UPS (P4/nmm): calculated and measured properties

Debye temperature: expt.: 267 K (single crystal, calorimetric, low-temperature heat capacity) | calculated: SevenNet-l3i5 (machine-learned potential) 308.5 K; GGA-PBEsol 343.8 K; r²SCAN 324 K
Lattice constant c: expt.: 7.981 Å (ZrSiS type) | calculated: GGA-PBEsol 7.767 Å
Band gap: expt.: 0 eV (a metal, no gap) | calculated: HSE12s 0.00 eV; GGA-PBE 0.00 eV; DFT-LDA 0.00 eV; r²SCAN 0.00 eV; HSE 0.00 eV; PBEsol+U 0.00 eV; GGA-PBEsol 0.00 eV; r²SCAN+rVV10 0.00 eV; OFR2 0.00 eV; WC 0.00 eV; AM05+U+SOC 0.00 eV; HISS 0.00 eV; BEEF-vdW 0.00 eV; PBEsol+D4 0.00 eV